Simulation summary

[DFT-PBEsol] cubic ordered Mg0.5Zn0.5Rh (Fm-3m), in the unit cell of MgRh2Si: intrinsic resistivity at 300 K = 5.6 μΩ-cm
[DFT (r2SCAN)] monoclinic C1 N1 Ta2 V2 (Pm): intrinsic resistivity at 300 K = 23.2 μΩ-cm
[DFT (r2SCAN)] orthorhombic Ga4 Mg1 Pt2 Sr1 (Amm2): intrinsic resistivity at 300 K = 26.8 μΩ-cm
[DFT (r2SCAN)] orthorhombic La1 N4 Zr3 (Cmmm): intrinsic resistivity at 300 K = 23.4 μΩ-cm
[DFT-PBEsol] hexagonal ordered Nb2CSi0.5Sn0.5 (P-6m2): intrinsic resistivity at 300 K = 24.3 μΩ-cm
[DFT-PBEsol] hexagonal Co1 Mo1 Si1 (P-62m) (remark: doubtful): intrinsic resistivity at 300 K = 122.9 μΩ-cm
[DFT (r2SCAN)] HfNb2Mo3 (Cmmm): intrinsic resistivity at 300 K = 14.1 μΩ-cm
[DFT (r2SCAN)] tetragonal Al1 Ca1 Si1 (P4/nmm): intrinsic resistivity at 300 K = 26.6 μΩ-cm
[DFT-PBEsol] tetragonal Cu1 Nb2 (P4/nmm): intrinsic resistivity at 300 K = 25.3 μΩ-cm
[DFT (r2SCAN)] tetragonal Ag1 Ca4 Mg1 (P4/mmm): intrinsic resistivity at 300 K = 13.8 μΩ-cm
[DFT (r2SCAN)] orthorhombic Al3 Cu2 Sc2 Zn1 Zr1 (Amm2): intrinsic resistivity at 300 K = 94.7 μΩ-cm
[DFT-PBEsol] rhombohedral Ba1 Pd1 Si1 Sr1 (R3m): intrinsic resistivity at 300 K = 64.2 μΩ-cm
[DFT-PBEsol] hexagonal Al1 C1 Nb1 Zr1 (P-6m2): intrinsic resistivity at 300 K = 37.3 μΩ-cm
[DFT (r2SCAN)] monoclinic Al5 Cu2 Ru3 (P2/m): intrinsic resistivity at 300 K = 11.7 μΩ-cm
[DFT-PBEsol] cubic ordered Hf0.5Zr0.5Mo2 (F-43m): intrinsic resistivity at 300 K = 12.5 μΩ-cm
[DFT (r2SCAN)] SrCaSi4 (P-3m1): intrinsic resistivity at 300 K = 24.2 μΩ-cm
[DFT (r2SCAN)] tetragonal Hf1 Ru2 Sb1 (P4/mmm): intrinsic resistivity at 300 K = 52.3 μΩ-cm
[DFT (r2SCAN)] orthorhombic Al2 In1 Sr1 Zn1 (Imm2): intrinsic resistivity at 300 K = 12.0 μΩ-cm
[DFT-PBEsol] orthorhombic Ca1 Cu1 (Cmcm): intrinsic resistivity at 300 K = 8.7 μΩ-cm
[DFT (r2SCAN)] rhombohedral Co3 Pt1 Si4 (R3), in the unit cell of Co3NiSi4: intrinsic resistivity at 300 K = 33.1 μΩ-cm
[DFT (r2SCAN)] orthorhombic Hf1 N4 Ti2 W1 (Pmm2): intrinsic resistivity at 300 K = 53.9 μΩ-cm
[DFT-PBEsol] hexagonal As1 Ga1 Hf4 N2 (P-6m2): intrinsic resistivity at 300 K = 40.3 μΩ-cm
[DFT-PBEsol] rhombohedral B1 N1 Zr3 (R-3), in the unit cell of Zr3CN: intrinsic resistivity at 300 K = 86.0 μΩ-cm
[DFT (r2SCAN)] rhombohedral Al1 Mo3 Ta1 Zr3 (R3) (remark: doubtful): intrinsic resistivity at 300 K = 156.0 μΩ-cm
[DFT-PBEsol] orthorhombic N4 Nb2 Ti1 W1 (Pmm2): intrinsic resistivity at 300 K = 23.0 μΩ-cm
[DFT (r2SCAN)] CdHfZn (I4mm): intrinsic resistivity at 300 K = 16.6 μΩ-cm
[DFT (r2SCAN)] SrPtGe3 (I4mm): intrinsic resistivity at 300 K = 21.6 μΩ-cm
[DFT (r2SCAN)] orthorhombic Ge1 Pt1 Te1 (Pmn2_1) (remark: doubtful): intrinsic resistivity at 300 K = 20.0 μΩ-cm
[DFT-PBEsol] BaCu2AlS4 (I-42m) (remark: doubtful): intrinsic resistivity at 300 K = 131.9 μΩ-cm
[DFT (r2SCAN)] tetragonal Au1 Ge3 Sr1 (I4mm): intrinsic resistivity at 300 K = 23.3 μΩ-cm
[DFT (r2SCAN)] tetragonal Au1 Pd1 (I4_1/amd): intrinsic resistivity at 300 K = 3.4 μΩ-cm [experiment: Au1 Pd1 (alloy, Fm-3m): resistivity = 23.53 μΩ cm (293 K, recommended value from a critical evaluation of measurements)]
[DFT (r2SCAN)] cubic Hf3 Rh1 (Fm-3m) (remark: doubtful: two programs disagree under PBEsol): intrinsic resistivity at 300 K = 45.5 μΩ-cm